GaAl2B2P5 in Imm2 / PBEsol / theoretical energy band gap: 0.24 eV
rock-salt HfC, +3% (111) biaxial strain / r2SCAN / theoretical energy band gap: 0.00 eV
Rb3AsSe4 in I-43m / GW (G0W0@PBE) / theoretical energy band gap: 3.08 eV
Ti3Ge5As in C2, No. 5 / HSE06 / theoretical energy band gap: 0.00 eV
TiRuRhAl in Imm2 / LDA / theoretical energy band gap: 0.00 eV
GaAlN2 in R3m, +2% biaxial strain in the (0001) plane, other dimensions held / HSE06 / theoretical energy band gap: 3.74 eV
B2AsSb in R3m, No. 160, [1-100] axis strained uniaxially by -3% / PBEsol (remark: doubtful: the gap is so narrow that the bands may be crossed or inverted) / theoretical energy band gap: 0.12 eV
SnIn in P4/mmm, No. 123, [100] axis strained uniaxially by -2% / HSE06 / theoretical energy band gap: 0.00 eV [experiment: unstrained SnIn (phase not stated): band gap 0 eV (a metal, no gap)]
Lu3AcO4Se2 in Cm, No. 8 / HSE12s / theoretical energy band gap: 2.88 eV
MnFeCoNi in I-4m2 / HSE06 (remark: doubtful: it relaxed to a cell whose proportions differ from the given one's by over 8%) / theoretical energy band gap: 0.00 eV
GaZn2Cu in P4/mmm, No. 123 / HISS / theoretical energy band gap: 0.00 eV
RhCr in P4/mmm, No. 123 / WC / theoretical energy band gap: 0.00 eV
TiHf2Ag in P4/mmm, No. 123 / HSE06 / theoretical energy band gap: 0.00 eV
Pt3GeSi2 in C222, on the lattice of Pt3PdSi2 / PBEsol / theoretical energy band gap: 0.00 eV
WMoRu4Cu2 in Amm2 / HSE06 / theoretical energy band gap: 0.00 eV
YPt2NiB in P4/mmm / GAM / theoretical energy band gap: 0.00 eV
NiBaO3 in P63mc, No. 186, [1-100] axis strained uniaxially by +2.4% / HSE06 / theoretical energy band gap: 3.16 eV
AuRb2Br in Fm-3m, No. 225, in the Cs2AuBr lattice / HSEsol / theoretical energy band gap: 3.57 eV
CdCu2SiS2Te2 in C2, No. 5, [001] axis strained uniaxially by -1% / DD-r²SCANH / theoretical energy band gap: 1.75 eV
Pd4Y3LaO10 in Pm, No. 6, +2.4% (001) biaxial strain / TASK / theoretical energy band gap: 1.46 eV
SnCa2P2 in Cmc21, No. 36 / HSE06 / theoretical energy band gap: 1.04 eV
Pb5SnS2Te4 in Cm, No. 8 / optB88-vdW / theoretical energy band gap: 0.67 eV
YAgTe2 in R3m, No. 160 / HSE06 / theoretical energy band gap: 1.32 eV
SnSrS2 in Pm, No. 6, in the SrGeS2 lattice / HSE06 / theoretical energy band gap: 1.02 eV
Al4AsSb3 in Pmm2, No. 25, in the Ga4AsSb3 lattice / PBEsol+D3(BJ) / theoretical energy band gap: 0.76 eV
ZnMgO2 in Pmmn, No. 59, +2% (100) biaxial strain / HSE06 / theoretical energy band gap: 4.03 eV [experiment: ZnMgO2 (alloy, P63mc): band gap 4.5 eV (film)]
Al3NiW2 in R-3m, No. 166, [0001] axis strained uniaxially by -1.5% / LDA / theoretical energy band gap: 0.00 eV
Sr5SSe4 in I4/mmm, No. 139, under an applied pressure of 3 GPa / DD-r²SCANH / theoretical energy band gap: 3.72 eV
Mg2RuSn in P63/mmc, on the lattice of Mg2RuGa / HSE06 / theoretical energy band gap: 0.00 eV
Al4NPAs2 in I-4 / PBE0 / theoretical energy band gap: 2.25 eV
ScLuAs2O8 in I-4, No. 82 / HSE06 / theoretical energy band gap: 5.84 eV
Ag2CaBaTe2F2 in P4mm, No. 99, under an applied pressure of 2 GPa / HSE06 / theoretical energy band gap: 2.32 eV